Calculated properties

At the r2SCAN meta-GGA level, TaRhP [Pnma] shows a volume per atom of 14.1 Å3/atom. According to r2SCAN meta-GGA, tetragonal In4AuLi [I422, No. 97] has a volume per atom of 21.8 Å3/atom. According to GGA-PBEsol, trigonal Al3Cu6Sr2Ba [P-3m1, No. 164] has a volume per atom of 21.2 Å3/atom. At the r2SCAN meta-GGA level, BaZnSn [P63/mmc] shows a volume per atom of 31.7 Å3/atom. When BaZnSn (P63/mmc) is measured, the volume is 31.37 Å³/atom (diffraction). At the r2SCAN meta-GGA level, cubic SnLa3C [Pm-3m, No. 221] shows a volume per atom of 28.6 Å3/atom. At the GGA-PBEsol level, tetragonal Ru2Y5Ge [I4/mcm, No. 140] shows a volume per atom of 23.2 Å3/atom. At the r2SCAN meta-GGA level, orthorhombic Al9Os3Th2 [Cmcm, No. 63] shows a volume per atom of 17.3 Å3/atom. At the vdW-DF3-opt2 level, LiZnP [F-43m] shows a volume per atom of 15.5 Å3/atom. In the lab, it shows a volume of 16.08 Å³/atom (diffraction).